{"formula": "half-Heusler LuPtBi", "xc": "r2SCAN meta-GGA", "energy of formation [eV per atom]": -1.10}
{"formula": "InN", "xc": "PBEsol, at 300 K with vibrations, on the crystal relaxed again in that", "volume [Å³ per atom]": 15.6, "experiment": "volume 15.39 Å³/atom (diffraction)"}
{"formula": "KYbW2O8", "sg": "#15", "xc": "vdW-DF2", "remark": "in its own antiferromagnetic order", "net moment [μB per atom]": 0.00}
{"formula": "Cs2MgSn3Se8", "sg": "#19", "xc": "rVV10", "lattice constant a [Å]": 7.988, "lattice constant b [Å]": 12.654, "lattice constant c [Å]": 18.727, "experiment": "a = 7.905, b = 12.766, c = 18.474 Å (293 K, diffraction, on the paper's own axes)"}